Relaxed structures from a DFT study of interstitial Li in GaP (F-43m)

They can include metastable forms and reference structures, such as a clean host or a free molecule. Learned potentials proposed many of the starting structures, and made any amorphous part.

A periodic cell (Ga27LiP27, charge +1), relaxed in r2SCAN:
55
Lattice="-8.178 0 8.178 0 8.178 8.178 -8.178 8.178 0" pbc="T T T"
Ga -0.042 0.041 0.043
Ga -2.711 2.707 0.041
Ga -5.462 5.463 0.07
Ga -2.71 0.04 2.711
Ga -5.462 2.743 2.744
Ga -0.04 2.706 2.712
Ga -8.185 5.464 2.746
Ga -2.745 5.458 2.746
Ga -5.466 8.181 2.747
P -4.102 4.098 4.105
P -6.824 6.819 4.106
P -9.551 9.547 4.117
Ga -5.466 0.075 5.466
Ga -8.186 2.742 5.466
Ga -2.743 2.742 5.464
Ga -10.862 5.462 5.468
Ga -5.464 5.459 5.466
Ga -0.07 5.463 5.463
Ga -8.182 8.18 5.465
Ga -2.746 8.182 5.467
Ga -5.465 10.864 5.467
P -6.825 4.096 6.827
P -9.545 6.833 6.84
P -4.102 6.819 6.826
P -6.835 9.542 6.837
P -12.267 9.558 6.84
P -9.56 12.268 6.837
Ga -5.465 2.742 8.187
Ga -8.184 5.458 8.185
Ga -2.743 5.464 8.186
Ga -10.913 8.191 8.196
Ga -5.462 8.18 8.183
Ga -8.191 10.914 8.193
P -6.838 6.833 9.546
P -12.271 12.269 9.548
P -9.552 4.108 9.556
P -12.269 6.832 9.565
P -14.991 9.548 9.556
P -4.115 9.547 9.555
P -9.553 9.554 9.554
P -6.834 12.268 9.562
P -9.553 14.99 9.556
Ga -5.468 5.462 10.861
Ga -8.196 8.193 10.912
Ga -10.916 10.913 10.916
P -9.562 6.833 12.27
P -12.272 9.543 12.275
P -6.838 9.559 12.268
P -15.025 12.253 12.263
P -9.547 12.269 12.273
P -12.26 15.018 12.263
Li -13.644 13.684 13.637
P -9.553 9.548 14.993
P -12.259 12.253 15.028
P -15.025 15.019 15.028

A periodic cell (Ga64LiP64, charge +1), relaxed in r2SCAN:
129
Lattice="-10.904 0 10.904 0 10.904 10.904 -10.904 10.904 0" pbc="T T T"
Ga -0.034 0.035 0.033
Ga -2.727 2.725 0.007
Ga -5.419 5.42 0.032
Ga -8.177 8.178 0.065
Ga -2.726 0.004 2.726
Ga -5.446 2.726 2.725
Ga -0.006 2.725 2.727
Ga -2.726 5.445 2.726
Ga -8.175 5.45 2.734
Ga -10.905 8.181 2.734
Ga -5.449 8.175 2.735
Ga -8.18 10.907 2.735
P -4.09 4.088 4.091
P -6.814 6.814 4.09
P -9.54 9.54 4.09
P -12.265 12.263 4.091
Ga -5.419 0.035 5.418
Ga -8.176 2.736 5.448
Ga -2.725 2.726 5.447
Ga -0.033 5.42 5.419
Ga -2.736 8.176 5.448
Ga -10.902 5.455 5.454
Ga -5.452 5.452 5.452
Ga -13.622 8.18 5.451
Ga -8.178 8.178 5.453
Ga -10.902 10.902 5.453
Ga -5.455 10.903 5.455
Ga -8.18 13.622 5.451
P -6.815 4.089 6.815
P -9.54 6.815 6.816
P -4.09 6.815 6.814
P -12.266 9.54 6.816
P -6.816 9.539 6.816
P -14.988 12.27 6.821
P -9.541 12.266 6.815
P -12.27 14.989 6.82
Ga -8.179 0.07 8.178
Ga -10.907 2.736 8.18
Ga -5.449 2.736 8.176
Ga -13.622 5.45 8.18
Ga -8.178 5.453 8.178
Ga -2.734 5.45 8.175
Ga -16.292 8.178 8.18
Ga -10.903 8.178 8.178
Ga -5.453 8.178 8.178
Ga -0.066 8.178 8.176
Ga -13.621 10.906 8.177
Ga -8.178 10.903 8.178
Ga -2.735 10.907 8.179
Ga -10.905 13.622 8.176
Ga -5.45 13.622 8.18
Ga -8.178 16.296 8.178
P -9.541 4.089 9.541
P -12.266 6.814 9.541
P -6.816 6.815 9.54
P -9.54 9.539 9.54
P -4.09 9.541 9.54
P -12.265 12.267 9.542
P -6.815 12.266 9.541
P -14.993 14.994 9.542
P -14.982 9.55 9.552
P -17.708 12.278 9.552
P -9.55 14.983 9.55
P -12.277 17.709 9.55
Ga -8.18 2.736 10.907
Ga -10.904 5.452 10.903
Ga -5.454 5.455 10.902
Ga -13.621 8.175 10.907
Ga -8.178 8.178 10.903
Ga -2.734 8.181 10.905
Ga -16.349 10.911 10.912
Ga -10.902 10.902 10.901
Ga -5.453 10.903 10.902
Ga -13.63 13.631 10.901
Ga -8.176 13.622 10.905
Ga -10.91 16.35 10.91
P -12.265 4.088 12.266
P -14.988 6.819 12.271
P -9.541 6.814 12.266
P -12.266 9.543 12.266
P -6.815 9.541 12.266
P -17.708 9.55 12.279
P -20.439 12.271 12.272
P -14.989 12.272 12.271
P -9.542 12.267 12.265
P -4.091 12.263 12.266
P -17.718 14.994 12.267
P -12.271 14.989 12.271
P -6.819 14.989 12.271
P -14.993 17.719 12.266
P -9.55 17.709 12.278
P -12.27 20.44 12.27
Ga -8.181 5.45 13.621
Ga -10.907 8.176 13.62
Ga -5.45 8.181 13.621
Ga -13.63 10.902 13.63
Ga -8.177 10.907 13.62
Ga -16.359 13.631 13.63
Ga -10.902 13.631 13.629
Ga -13.63 16.36 13.63
P -12.272 6.819 14.988
P -14.994 9.543 14.994
P -9.552 9.551 14.981
P -17.718 12.267 14.994
P -12.271 12.272 14.989
P -6.821 12.271 14.988
P -20.44 14.988 14.989
P -14.989 14.99 14.989
P -9.542 14.994 14.993
P -17.71 17.709 14.982
P -12.266 17.719 14.994
P -14.989 20.44 14.99
Ga -8.18 8.178 16.29
Ga -10.912 10.911 16.348
Ga -16.351 16.35 16.35
Ga -13.631 13.631 16.358
P -12.279 9.551 17.707
P -14.994 12.267 17.718
P -9.552 12.279 17.707
P -17.71 14.982 17.71
P -12.267 14.994 17.718
P -20.464 17.698 17.7
P -14.983 17.709 17.71
P -17.699 20.463 17.699
Li -19.084 19.114 19.077
P -12.272 12.271 20.44
P -14.988 14.988 20.44
P -17.7 17.699 20.465
P -20.465 20.463 20.465

A periodic cell (Ga27LiP27, charge +1), relaxed in r2SCAN with forces of up to 0.15 eV/Å left:
55
Lattice="-8.178 0 8.178 0 8.178 8.178 -8.178 8.178 0" pbc="T T T"
Ga -2.79 5.378 2.779
P -4.119 4.043 4.102
P -6.818 6.81 4.058
P -9.536 9.533 4.058
Ga -5.449 5.476 5.423
Ga -8.173 8.176 5.427
Ga -10.865 10.903 5.43
P -6.773 4.042 6.749
P -9.545 6.806 6.795
P -4.079 6.807 6.795
P -6.813 9.533 6.787
P -12.303 9.579 6.751
P -9.53 12.266 6.801
Ga -8.108 5.373 8.068
Ga -10.975 8.245 8.08
Ga -5.452 8.176 8.142
Ga -8.167 10.893 8.15
Ga -2.719 5.45 8.159
Ga -13.627 10.905 8.187
P -9.54 4.093 9.507
P -12.249 6.806 9.521
Li -9.537 6.809 9.499
P -6.827 6.804 9.509
P -14.993 9.531 9.519
P -9.535 9.517 9.519
P -4.084 9.529 9.509
P -12.258 12.266 9.523
P -6.817 12.267 9.513
P -9.536 14.991 9.515
Ga -5.446 10.904 10.844
Ga -8.173 2.725 10.879
Ga -5.454 5.445 10.884
Ga -13.626 8.18 10.884
Ga -8.092 8.249 10.95
Ga -2.722 8.176 10.874
Ga -10.908 10.895 10.887
Ga -8.179 13.629 10.874
P -9.533 6.806 12.233
P -12.265 9.534 12.243
P -14.99 12.259 12.241
P -9.541 12.265 12.236
P -12.26 14.987 12.237
P -6.764 9.577 12.283
Ga -8.166 5.44 13.607
Ga -10.909 8.177 13.603
Ga -13.633 10.895 13.599
Ga -8.207 10.899 13.6
Ga -10.914 13.617 13.601
Ga -13.625 16.32 13.609
P -9.541 9.531 14.969
P -12.271 12.257 14.959
P -14.992 14.985 14.976
Ga -8.178 8.175 16.331
Ga -10.913 10.9 16.317
Ga -13.622 13.619 16.326

A periodic cell (Ga27LiP27, charge +1), relaxed in HSE06:
55
Lattice="-8.178 0 8.178 0 8.178 8.178 -8.178 8.178 0" pbc="T T T"
Ga -0.042 0.041 0.043
Ga -2.711 2.707 0.041
Ga -5.462 5.463 0.07
Ga -2.71 0.04 2.711
Ga -5.462 2.743 2.744
Ga -0.04 2.706 2.712
Ga -8.185 5.464 2.746
Ga -2.745 5.458 2.746
Ga -5.466 8.181 2.747
P -4.102 4.098 4.105
P -6.824 6.819 4.106
P -9.551 9.547 4.117
Ga -5.466 0.075 5.466
Ga -8.186 2.742 5.466
Ga -2.743 2.742 5.464
Ga -10.862 5.462 5.468
Ga -5.464 5.459 5.466
Ga -0.07 5.463 5.463
Ga -8.182 8.18 5.465
Ga -2.746 8.182 5.467
Ga -5.465 10.864 5.467
P -6.825 4.096 6.827
P -9.545 6.833 6.84
P -4.102 6.819 6.826
P -6.835 9.542 6.837
P -12.267 9.558 6.84
P -9.56 12.268 6.837
Ga -5.465 2.742 8.187
Ga -8.184 5.458 8.185
Ga -2.743 5.464 8.186
Ga -10.913 8.191 8.196
Ga -5.462 8.18 8.183
Ga -8.191 10.914 8.193
P -6.838 6.833 9.546
P -12.271 12.269 9.548
P -9.552 4.108 9.556
P -12.269 6.832 9.565
P -14.991 9.548 9.556
P -4.115 9.547 9.555
P -9.553 9.554 9.554
P -6.834 12.268 9.562
P -9.553 14.99 9.556
Ga -5.468 5.462 10.861
Ga -8.196 8.193 10.912
Ga -10.916 10.913 10.916
P -9.562 6.833 12.27
P -12.272 9.543 12.275
P -6.838 9.559 12.268
P -15.025 12.253 12.263
P -9.547 12.269 12.273
P -12.26 15.018 12.263
Li -13.644 13.684 13.637
P -9.553 9.548 14.993
P -12.259 12.253 15.028
P -15.025 15.019 15.028

A periodic cell (Ga27LiP27, net moment 1 μB), relaxed in HSE06:
55
Lattice="-8.178 0 8.178 0 8.178 8.178 -8.178 8.178 0" pbc="T T T"
Ga -0.044 0.028 0.044
Ga -2.709 2.702 0.044
Ga -5.466 5.456 0.068
Ga -2.707 0.029 2.709
Ga -5.463 2.737 2.745
Ga -0.042 2.704 2.71
Ga -8.185 5.459 2.744
Ga -2.746 5.457 2.746
Ga -5.467 8.181 2.745
P -4.104 4.102 4.106
P -6.825 6.825 4.104
P -9.553 9.553 4.115
Ga -5.465 0.058 5.465
Ga -8.186 2.736 5.465
Ga -2.744 2.737 5.465
Ga -10.862 5.456 5.464
Ga -5.465 5.459 5.467
Ga -0.069 5.457 5.467
Ga -8.185 8.181 5.463
Ga -2.743 8.182 5.468
Ga -5.464 10.864 5.467
P -6.825 4.1 6.827
P -9.544 6.837 6.836
P -4.101 6.825 6.828
P -6.835 9.548 6.838
P -12.27 9.56 6.838
P -9.561 12.271 6.839
Ga -5.465 2.737 8.186
Ga -8.184 5.458 8.184
Ga -2.743 5.46 8.187
Ga -10.915 8.187 8.194
Ga -5.461 8.181 8.186
Ga -8.193 10.909 8.195
P -6.835 6.837 9.546
P -12.27 12.272 9.547
P -9.552 4.117 9.555
P -12.272 6.835 9.564
P -14.994 9.553 9.554
P -9.553 9.554 9.555
P -4.113 9.553 9.557
P -6.835 12.272 9.563
P -9.552 14.994 9.556
Ga -5.464 5.457 10.862
Ga -8.194 8.187 10.915
Ga -10.914 10.908 10.915
P -9.562 6.836 12.274
P -12.272 9.549 12.274
P -6.836 9.56 12.272
P -15.026 12.259 12.261
P -9.545 12.272 12.272
P -12.257 15.026 12.261
Li -13.644 13.679 13.638
P -9.551 9.554 14.996
P -12.256 12.26 15.03
P -15.025 15.025 15.028

A periodic cell (Ga27LiP27, charge +1), relaxed in DD-RSH-CAM with forces of up to 0.13 eV/Å left:
55
Lattice="-8.178 0 8.178 0 8.178 8.178 -8.178 8.178 0" pbc="T T T"
Ga -0.042 0.041 0.043
Ga -2.711 2.707 0.041
Ga -5.462 5.463 0.07
Ga -2.71 0.04 2.711
Ga -5.462 2.743 2.744
Ga -0.04 2.706 2.712
Ga -8.185 5.464 2.746
Ga -2.745 5.458 2.746
Ga -5.466 8.181 2.747
P -4.102 4.098 4.105
P -6.824 6.819 4.106
P -9.551 9.547 4.117
Ga -5.466 0.075 5.466
Ga -8.186 2.742 5.466
Ga -2.743 2.742 5.464
Ga -10.862 5.462 5.468
Ga -5.464 5.459 5.466
Ga -0.07 5.463 5.463
Ga -8.182 8.18 5.465
Ga -2.746 8.182 5.467
Ga -5.465 10.864 5.467
P -6.825 4.096 6.827
P -9.545 6.833 6.84
P -4.102 6.819 6.826
P -6.835 9.542 6.837
P -12.267 9.558 6.84
P -9.56 12.268 6.837
Ga -5.465 2.742 8.187
Ga -8.184 5.458 8.185
Ga -2.743 5.464 8.186
Ga -10.913 8.191 8.196
Ga -5.462 8.18 8.183
Ga -8.191 10.914 8.193
P -6.838 6.833 9.546
P -12.271 12.269 9.548
P -9.552 4.108 9.556
P -12.269 6.832 9.565
P -14.991 9.548 9.556
P -4.115 9.547 9.555
P -9.553 9.554 9.554
P -6.834 12.268 9.562
P -9.553 14.99 9.556
Ga -5.468 5.462 10.861
Ga -8.196 8.193 10.912
Ga -10.916 10.913 10.916
P -9.562 6.833 12.27
P -12.272 9.543 12.275
P -6.838 9.559 12.268
P -15.025 12.253 12.263
P -9.547 12.269 12.273
P -12.26 15.018 12.263
Li -13.644 13.684 13.637
P -9.553 9.548 14.993
P -12.259 12.253 15.028
P -15.025 15.019 15.028

A periodic cell (Ga27LiP27, net moment 1 μB), relaxed in DD-RSH-CAM with forces of up to 0.12 eV/Å left:
55
Lattice="-8.178 0 8.178 0 8.178 8.178 -8.178 8.178 0" pbc="T T T"
Ga -0.044 0.028 0.044
Ga -2.709 2.702 0.044
Ga -5.466 5.456 0.068
Ga -2.707 0.029 2.709
Ga -5.463 2.737 2.745
Ga -0.042 2.704 2.71
Ga -8.185 5.459 2.744
Ga -2.746 5.457 2.746
Ga -5.467 8.181 2.745
P -4.104 4.102 4.106
P -6.825 6.825 4.104
P -9.553 9.553 4.115
Ga -5.465 0.058 5.465
Ga -8.186 2.736 5.465
Ga -2.744 2.737 5.465
Ga -10.862 5.456 5.464
Ga -5.465 5.459 5.467
Ga -0.069 5.457 5.467
Ga -8.185 8.181 5.463
Ga -2.743 8.182 5.468
Ga -5.464 10.864 5.467
P -6.825 4.1 6.827
P -9.544 6.837 6.836
P -4.101 6.825 6.828
P -6.835 9.548 6.838
P -12.27 9.56 6.838
P -9.561 12.271 6.839
Ga -5.465 2.737 8.186
Ga -8.184 5.458 8.184
Ga -2.743 5.46 8.187
Ga -10.915 8.187 8.194
Ga -5.461 8.181 8.186
Ga -8.193 10.909 8.195
P -6.835 6.837 9.546
P -12.27 12.272 9.547
P -9.552 4.117 9.555
P -12.272 6.835 9.564
P -14.994 9.553 9.554
P -9.553 9.554 9.555
P -4.113 9.553 9.557
P -6.835 12.272 9.563
P -9.552 14.994 9.556
Ga -5.464 5.457 10.862
Ga -8.194 8.187 10.915
Ga -10.914 10.908 10.915
P -9.562 6.836 12.274
P -12.272 9.549 12.274
P -6.836 9.56 12.272
P -15.026 12.259 12.261
P -9.545 12.272 12.272
P -12.257 15.026 12.261
Li -13.644 13.679 13.638
P -9.551 9.554 14.996
P -12.256 12.26 15.03
P -15.025 15.025 15.028
